Computed values

When ordered Ga$_{0.6}$In$_{0.4}$P (space group #160) is calculated with GFN1-xTB (tight binding), the bulk elastic modulus is 71 GPa.

When cubic LaAlO3 (space group Pm-3m) is calculated with PET-OMat-S (machine-learned potential), the bulk elastic modulus is 192 GPa. As measured, LaAlO3 (R-3c) has a bulk modulus of 190 GPa.

We ran SevenNet-l3i5 (machine-learned potential) on rock-salt ScN (space group Fm-3m) and found that its bulk elastic modulus is 199 GPa. As measured, ScN (Fm-3m) has a bulk modulus of 221 GPa (powder, synchrotron XRD in a diamond anvil cell to 53.9 GPa).

We ran PBE on ordered YPtAs$_{0.5}$Sb$_{0.5}$ (space group #160) and found that its bulk elastic modulus is 100 GPa.

We ran PBEsol on IrCu3 (space group Pmm2) and found that its bulk elastic modulus is 211 GPa.

We ran PET-OMat-S (machine-learned potential) on TaWRu$_{2}$ (space group #47) and found that its bulk elastic modulus is 265 GPa.

We ran SevenNet-0 (machine-learned potential) on PtPb2 (space group P31m) and found that its bulk elastic modulus is 32 GPa.

When Sn$_{2}$HfSiO$_{8}$ (space group #5) is calculated with MACE-MPA-0+D3(BJ) (machine-learned potential), the bulk elastic modulus is 13 GPa.